First-principles data

When CuCo3LaC (P6/mmm) is calculated with r2SCAN, the density of states within about 0.4 eV of the Fermi energy is 0.739 states/eV per atom.
Measurements on W18O49 (P2/m) find a volume of 13.16 Å³/atom (diffraction). We ran r2SCAN+SOC on Magnéli phase W18O49 and found that its average volume per atom is 13.2 A^3/atom.
When HgGa4P4Te (R3m) is calculated with MACE-MPA-0 (machine-learned potential), the average volume per atom is 23.2 A^3/atom.
We ran AM05 on InPd2La2 (P4/mbm) (remark: doubtful: it includes the strain energy of another functional's geometry) and found that its E_f is -0.78 eV per atom.
We ran PBEsol on Ti3Co2Si3 (Cmcm) (+2.4% uniaxial strain along [010]) and found that its density of states within about 0.4 eV of the Fermi energy is 0.787 states/eV per atom, its E_strained − E_unstrained is 4.398 meV atom⁻¹ and its uniaxial stress (+ tensile, − compressive) is 4.660 GPa.
When ZnNi2Pd (P4/mmm) is calculated with v2-sregTM, the density of states within about 0.2 eV of the Fermi energy is 0.724 states/eV per atom, the mean magnitude of the group velocity on the Fermi surface is 3.642 10⁵ m/s, the spin polarization P close to the Fermi level is -55.65 % and the largest local spin magnetic moment μ_spin is 0.573 Bohr magnetons.
When Cr2CN (Pmmn) is calculated with OFR2, the computed VBM–CBM gap is 0.00 eV.
We ran PET-OMat-S (machine-learned potential) on Mn8CrVTa6 (I4/mmm) and found that its E_f is -0.21 eV per atom.
We ran HSE06 on ZrCu2Cs2Te4 (C222) (biaxial ε∥ = -2.25%, (001) plane) and found that its lattice parameter a is 6.193 Å, its cell length b is 15.17 Å, its lattice parameter c is 6.414 Å, its theoretical density is 5.483 g/cm^3, its nearest-neighbor distance averaged over all atoms is 2.937 Å and its shortest Zr–neighbor distance in the first coordination shell is 2.719 Å.
We ran r2SCAN on ZrHf3O8 (R-3m) (under 15 GPa) and found that its me* is 1.10 m₀.
When HfWO4 (I41md) is calculated with mBEEF, the E_f is -2.72 eV per atom.
We ran PBEsol+DMFT on SnCo2Mn (Fm-3m) (+3% uniaxial deformation along [110], cell otherwise fixed) and found that its largest long-lived d-shell local moment in the paramagnetic state is 3.553 Bohr magnetons and its maximum instantaneous local moment of a d shell is 3.703 Bohr magnetons.
We ran r2SCAN+D3(BJ) on Bi2Sb2Se3Te3 (R-3m) (R-3m ordered phase, 20% dissimilar pairs) and found that its E_f is -0.27 eV per atom.
We ran HSE06 on CdPb2S2Se (Imm2) (shear strain of +0.75% between the [001] and [100] directions) and found that its me* is 0.19 m₀.
When ZnSrGe2O6 (R-3) is calculated with HSE06, the lattice parameter a is 5.042 Å, the lattice parameter c is 18.00 Å, the theoretical density is 4.958 g/cm^3 and the nearest-neighbor distance averaged over all atoms is 1.957 Å.
We ran SevenNet-0 (machine-learned potential) on PbMn3Ge2 (P6/mmm) (remark: without LO-TO splitting) and found that its highest optical phonon frequency at Γ is 275 cm-1.